Calculated properties

## kyanite (Al2SiO5) (space group P-1), -1.6% uniaxial strain along [100]
DFT (PBEsol) results
volume per atom: 9.2 A^3/atom
measured: unstrained Al2SiO5 (P-1): volume = 9.17 Å³/atom (298 K, diffraction)

## CuAgC4N6 (space group Amm2), +2% biaxial strain in the (001) plane
DFT (PBEsol) results
volume per atom: 14.5 A^3/atom

## ordered CuZn0.5Cd0.5GaS3 (space group #1), +2.4% biaxial strain in the (001) plane
DFT (r2SCAN) results
volume per atom: 20.4 A^3/atom

## RuCu2 (space group #63)
DFT (r2SCAN) results
volume per atom: 12.4 A^3/atom

## MoCrW (space group P-4m2)
DFT (r2SCAN) results
volume per atom: 14.8 A^3/atom

## Na2Ba2UO2S4 (space group P-1), +1.2% uniaxial strain along [001]
DFT (r2SCAN) results
volume per atom: 23.5 A^3/atom
measured: unstrained Na2Ba2UO2S4 (P-1): volume = 22.92 Å³/atom (100 K, diffraction)

## spinel MgTi2O4, +1.2% uniaxial strain along [111]
DFT (PBEsol) results
volume per atom: 10.7 A^3/atom

## La2Au3Sn6 (space group #107)
DFT (r2SCAN) results
volume per atom: 26.0 A^3/atom

## Lu3InC (space group #221), +0.8% biaxial strain in the (110) plane
BLYP results
volume per atom: 22.8 A^3/atom

## RuF2I2 (space group #65)
r²SCAN+rVV10 results
volume per atom: 23.0 A^3/atom

## alpha-carbon monoxide (space group #198)
SevenNet-0+D3(BJ) (machine-learned potential) results
volume per atom: 23.8 A^3/atom

## CuMoFe2Pt4 (space group #123), -0.75% biaxial strain in the (001) plane
CHGNet 0.3.0 (machine-learned potential) results
volume per atom: 14.3 A^3/atom

## PdAg2Cu3Sn6 (space group #156)
PET-OMat-S (machine-learned potential) results
volume per atom: 21.2 A^3/atom

## Co2CuAl3 (space group #123), +0.75% biaxial strain in the (100) plane
DFT (LDA) results
volume per atom: 11.5 A^3/atom

## Rb2CdSiTe4 (space group #121)
DFT (r2SCAN) results
volume per atom: 36.0 A^3/atom

## ordered Mg0.25Cd0.75S0.75Se0.25 (space group #47), +0.75% biaxial strain in the (100) plane
BEEF-vdW results
volume per atom: 21.5 A^3/atom

## Co8InSiAl6 (space group Fmmm), spins alternating (010) planes
DFT (PBEsol) results
volume per atom: 11.6 A^3/atom

## Pt2AuSn4 (space group R-3m), +2% biaxial strain in the (0001) plane
DFT (PBEsol) results
volume per atom: 22.3 A^3/atom

## BaMnOsO6 (space group #149)
DFT (r2SCAN) results
remark: doubtful
volume per atom: 14.4 A^3/atom

## MnCoPtAl (space group #216), -0.5% biaxial strain in the (110) plane
DFT (PBEsol) results
volume per atom: 12.8 A^3/atom

## Cs2KHfOF5 (space group #107)
SevenNet-l3i5+D3(BJ) (machine-learned potential) results
volume per atom: 20.3 A^3/atom

## Mg3PtAu2 (space group P4/mmm)
OFR2 results
volume per atom: 16.5 A^3/atom

## Ca2Fe2Pb2C (space group #12), -3% biaxial strain in the (001) plane
DFT (r2SCAN) results
volume per atom: 19.7 A^3/atom

## CaScPb6 (space group #123)
DFT (r2SCAN) results
volume per atom: 28.5 A^3/atom